According to DFT (PBEsol), Mn1 Mo1 Nb6 (Cmmm, no. 65) has an average volume per atom of 16 Å³ per atom.
At the PET-OMat-S (machine-learned potential) level, Sb2GaP3 (Immm) shows a bulk elastic modulus of 78 GPa.
At the r2SCAN meta-GGA level, L12 FePt3 (Pm-3m) (-0.8% uniaxial strain along [111]) (remark: not the ground state) shows an average volume per atom of 15 Å³ per atom. Experiment gives unstrained FePt3 (Pm-3m) a volume of 14.42 Å³/atom (diffraction).
At the SevenNet-l3i5 (machine-learned potential) level, Cu2 Ga1 Te4 Zn1 (I-4, no. 82) shows a lowest zone-center optical phonon frequency (negative if imaginary) of 47.87 cm⁻¹.
According to HSE06 hybrid DFT, Al1 As1 Bi4 Ga4 (Imm2, no. 44) has a calculated energy band gap of 0.0 eV.
At the DFT (PBEsol) level, ordered CdS0.8Se0.2 (R3m, no. 160) (ε_biax = +1% in the (0001) plane, all other strains zero) shows a direction-averaged hole mass mh (harmonic mean) of 0.287 m₀, an energy difference ΔE with respect to the unstrained lattice of 1.635 meV per atom and a mean biaxial stress (tension positive) of 1.305 GPa.
According to PBEsol+U, Cu2 Mg1 S1 Se3 Si1 (Cm, no. 8) (Cm ordering, 50% unlike pairs) has a calculated energy band gap of 1.4 eV.
At the DFT-LDA level, Cs2BaClI3 (Immm) shows a calculated lowest direct band-gap energy E_dir of 3.420 eV.
According to DFT (PBEsol), rock-salt NpS ((001) in-plane biaxial strain of +0.8%) has a ρ of 11.20 g/cm^3, a mean nearest-neighbour (NN) spacing of 2.697 Å, a shortest bond length from S to its first coordination sphere of 2.697 Å, a longest S–X distance (X = first-shell neighbor) of 2.719 Å and a strain component in the direction normal to (001) of -0.030 %.
At the PBEsol+SOC level, Ag1 Ni1 S2 (P63/mmc, no. 194) (ε_biax = +2.25% in the (0001) plane, all other strains zero) shows a DOS near EF (about ±0.2 eV) of 0.692 states/eV per atom.
At the mBEEF level, Lu1 Na2 Sc1 Te4 (P2/m, no. 10) shows an average volume per atom of 30 Å³ per atom.
According to HSE12, In4Al2N5Sb (P3m1) has a DOS near EF (about ±0.4 eV) of 0.081 states/eV per atom.
According to r2SCAN+SOC, Au1 Li2 S2 Se2 Ta1 (Fmm2, no. 42) has a calculated lowest direct band-gap energy E_dir of 1.262 eV.
According to DFT (PBEsol), Cu2 Ga4 V1 Zr1 (P4mm, no. 99) ([100] axis strained by +3%, remaining dimensions unchanged) has a DOS near EF (about ±0.2 eV) of 0.550 states/eV per atom, an energy difference ΔE with respect to the unstrained lattice of 8.278 meV per atom and a tension-positive uniaxial stress of 5.762 GPa.
According to DFT (PBEsol), Ca2Fe2Ga2C (C2/m) has a total magnetic moment per atom of 0.1 μB per atom.
According to B3LYP, C1 F4 (C2/c, no. 15) has a calculated energy band gap of 12.0 eV.
According to r2SCAN meta-GGA, Al4 Cu1 Ir5 (P4/mmm, no. 123) ((001) in-plane biaxial strain of -0.5%) has a unit-cell parameter a of 2.972 Å, a lattice parameter c of 15.00 Å, a ρ of 14.20 g/cm^3, a mean nearest-neighbour (NN) spacing of 2.552 Å, a shortest bond length from Cu to its first coordination sphere of 2.601 Å and a longest Cu–X distance (X = first-shell neighbor) of 2.972 Å.
At the HSE06 hybrid DFT level, F6 Ni1 Ta1 (P4/mmm, no. 123) (P4/mmm ordering, 67% unlike pairs) shows a maximum spin magnetic moment on a single atom of 1.849 μB.
At the DFT (PBEsol) level, ordered Hf0.5Zr0.5NiSi2 (P4mm, no. 99) (external pressure of 6 GPa) shows a DOS near EF (about ±0.2 eV) of 0.598 states/eV per atom.
According to revTPSS, ordered Mg0.8Hg0.2Te (R-3m, no. 166) has an average volume per atom of 27 Å³ per atom.
According to MACE-MPA-0 (machine-learned potential), Au5 Ba2 P1 Sb2 (P-4m2, no. 115) (remark: without LO-TO splitting) has a highest optical phonon frequency at Γ of 157 cm⁻¹.
At the SOGGA11 level, Nb7 Pt1 (I4/mmm, no. 139) (remark: doubtful: it includes the strain energy of another functional's geometry) shows a formation energy from the elements of -0.2 eV per atom.
At the HSE06 hybrid DFT level, ZrCoAs (P4/nmm) (on the lattice of ZrIrAs) shows a calculated energy band gap of 0.0 eV.
At the MACE-MPA-0 (machine-learned potential) level, Fe2 Ga3 (P-3m1, no. 164) shows a lowest zone-center optical phonon frequency (negative if imaginary) of 95.24 cm⁻¹.
According to SOGGA11, Hf1 Ti2 Zn3 (P4/mmm, no. 123) has a Voigt–Reuss–Hill shear modulus of 42.13 GPa, a Hill-averaged Young's modulus of 111.6 GPa, a C11 of 125.3 GPa, a C12 of 95.25 GPa, a C13 of 97.36 GPa and a C33 of 126.4 GPa.
According to rVV10, Mo2 Nb1 Se2 Te4 (P3m1, no. 156) has a DOS near EF (about ±0.2 eV) of 0.568 states/eV per atom.
At the r2SCAN meta-GGA level, In5 Pd1 Y3 (P-62m, no. 189) (ε_[1-100] = +0.75%, uniaxial) shows an average volume per atom of 24 Å³ per atom.
According to BEEF-vdW, Pt2Se3 (R-3m) (-1% biaxial strain in the (0001) plane) has a DOS near EF (about ±0.2 eV) of 0.253 states/eV per atom, an energy difference ΔE with respect to the unstrained lattice of 2.144 meV per atom and a mean biaxial stress (tension positive) of -1.533 GPa.
According to r2SCAN meta-GGA, C10H6Cl2N2S2 (P-1, no. 2) (external pressure of 2 GPa) has a direction-averaged hole mass mh (harmonic mean) of 4.607 m₀.
At the r2SCAN meta-GGA level, F2 O1 Sb2 Sr2 Ti2 (I4/mmm, no. 139) shows a formation energy from the elements of -2.5 eV per atom.
At the TASK level, Al1 C2 Ta2 Ti3 (P3m1, no. 156) shows a DOS near EF (about ±0.2 eV) of 0.606 states/eV per atom.
According to r2SCAN+D3(BJ), C13H16Ru (P-1, no. 2) (external pressure of 6 GPa) has a unit-cell parameter a of 7.126 Å, a b-axis lattice constant of 7.650 Å, a lattice parameter c of 7.942 Å, a ρ of 2.246 g/cm^3, a mean nearest-neighbour (NN) spacing of 1.126 Å and a shortest bond length from Ru to its first coordination sphere of 2.097 Å. In the lab, C13H16Ru (P-1) shows a = 7.669, b = 8.274, c = 8.549 Å (single crystal, 100 K, single-crystal X-ray diffraction, on the paper's own axes).